Simulation summary

* TiIr (Cmcm, #63): AM05 (remark: doubtful: it includes the strain energy of another functional's geometry) formation energy from the elements -0.84 eV per atom
* La$_{2}$Ru$_{3}$Fe (R-3m, #166): DFT (PBEsol) lowest q = 0 optical phonon frequency ν$_{opt}$ (minus sign if imaginary) 45.93 cm-1
* In$_{2}$ZrF$_{6}$ (P-3m1, #164): DD-RSH-CAM calculated energy band gap 4.81 eV
* Cd$_{2}$ZnSe$_{2}$Te (I-4m2, #119): r²SCAN+SOC electron effective mass m* 0.09 m0
* kesterite Cu$_{2}$ZnGeTe$_{4}$, biaxially strained by +1% in the (110) plane: r2SCAN meta-GGA (remark: without LO-TO splitting) ω$_{max}$(Γ) 211 cm-1
* Ba$_{2}$SrCaS$_{4}$ (Cmmm, #65): DFT (PBEsol) formation energy from the elements -2.12 eV per atom
* Ba$_{2}$CdF$_{6}$ (P-3m1, #164): WC formation energy from the elements -3.24 eV per atom
* MgAu2F8 (C2/m), -1.5% biaxial strain in the (001) plane: rVV10 (remark: without LO-TO splitting) ω$_{max}$(Γ) 589 cm-1
* Au$_{2}$AgZn (C2/m, #12): SevenNet-0 (machine-learned potential) (remark: doubtful: it relaxed to a cell whose proportions differ from the given one's by over 8%) formation energy from the elements -0.14 eV per atom
* Ag$_{3}$In (I4/mmm, #139): r2SCAN meta-GGA formation energy from the elements -0.05 eV per atom
* Ti$_{2}$TaRh$_{3}$ (P4/mmm, #123): vdW-DF3-opt1 volume per atom 14.8 Å³/atom
* SrCa$_{3}$Pb$_{6}$Ga$_{2}$ (R3m, #160), at the lattice parameters of SrCa$_{3}$Mg$_{6}$Ga$_{2}$: DFT (PBEsol) (remark: without LO-TO splitting) ω$_{max}$(Γ) 179 cm-1
* SrGaB2O6 (R-3): TM mean density of states in a window of roughly ±0.4 eV centred on E$_{F}$ 0.558 states/eV per atom
* MgLaCu$_{2}$ (Fm-3m, #225), biaxially strained by +3.6% in the (111) plane: HSE12s calculated energy band gap 0.00 eV
* Ca$_{2}$LaInN (P4/mmm, #123): HSE06 hybrid DFT mean density of states in a window of roughly ±0.2 eV centred on E$_{F}$ 0.574 states/eV per atom, Hill shear modulus 36.51 GPa, Young's modulus (Voigt–Reuss–Hill average) 90.14 GPa, C11 83.93 GPa, C12 24.45 GPa, C13 51.04 GPa
* BaLaSn$_{2}$Ge$_{2}$ (P-3m1, #164): DFT (PBEsol) formation energy from the elements -0.62 eV per atom
* HfTiNi$_{2}$Ge$_{4}$ (P4mm, #99): r2SCAN meta-GGA formation energy from the elements -0.47 eV per atom
* Sr$_{2}$MgCd$_{3}$In$_{2}$Sn$_{2}$ (C2, #5): vdW-DF-cx (remark: doubtful: it includes the strain energy of another functional's geometry) energy relative to the composition-weighted average of SrMg$_{2}$InSn and SrCd$_{2}$InSn in their I4mm forms -5.711 meV/atom
* HfZrSe3Te (P3m1), +2% biaxial strain in the (0001) plane, other dimensions held: r²SCAN+rVV10 (remark: doubtful: the gap is so narrow that the bands may be crossed or inverted) calculated energy band gap 0.07 eV
* NiGe (P213): MS1 volume per atom 12.6 Å³/atom; vs measured: NiGe (Pnma): volume = 13.40 Å³/atom (diffraction)
* Mg$_{2}$Zn$_{3}$S$_{5}$ (R3m, #160): DFT-LDA calculated energy band gap 2.37 eV
* Lu$_{3}$Zr$_{2}$N$_{4}$ (P-3m1, #164), at the lattice parameters of Y$_{3}$Zr$_{2}$N$_{4}$: LDA (VWN)+SOC mean density of states in a window of roughly ±0.2 eV centred on E$_{F}$ 0.412 states/eV per atom
* Ca$_{3}$Zn$_{3}$S$_{4}$Te$_{2}$ (P3m1, #156): HSE06 hybrid DFT electron effective mass m* 0.25 m0
* AlAsSiSe (P3m1): rVV10 volume per atom 24.6 Å³/atom
* LuH2I (R-3m): optPBE-vdW lowest q = 0 optical phonon frequency ν$_{opt}$ (minus sign if imaginary) 35.61 cm-1
* CoRh (Amm2, #38): AM05 net spin moment 1.02 μB per atom
* chalcopyrite ZnSnN$_{2}$: HSE06 hybrid DFT volume per atom 13.5 Å³/atom
* MgSeO$_{4}$ (Pmn2$_{1}$, #31): HSE06 hybrid DFT (remark: doubtful: it includes the strain energy of another functional's geometry) formation energy from the elements -1.45 eV per atom; vs measured: MgSeO4 (phase not stated): formation enthalpy = -971.32 kJ/mol, or -1.6778 eV/atom (powder, 298.15 K, solution calorimetry)
* CaZn (Pm-3m, #221): HSE06 hybrid DFT mean density of states in a window of roughly ±0.2 eV centred on E$_{F}$ 0.611 states/eV per atom, average v$_{F}$ 7.434 10⁵ m/s
* MoPd$_{5}$ (P-62m, #189): PET-OMAD-S (machine-learned potential) C44 56.91 GPa, Poisson's ratio ν$_{H}$ in the Hill approximation 0.354, polycrystalline longitudinal sound velocity 5.166 km/s, aggregate shear-wave velocity V$_{S}$ 2.453 km/s, elastic-constant Debye temperature T$_{D}$ 336.8 K
* Fe$_{4}$AsP (Imma, #74): optB88-vdW (remark: not the ground state; doubtful: it includes the strain energy of another functional's geometry) formation energy from the elements -0.17 eV per atom
* LiTaIrAl (F-43m, #216): r2SCAN meta-GGA cell length a 6.128 Å, volumetric mass density 11.75 g/cm^3, mean nearest-neighbour distance 2.654 Å, minimum first-shell distance around Li 2.654 Å, d$_{max}$ from Li to its first coordination shell 2.654 Å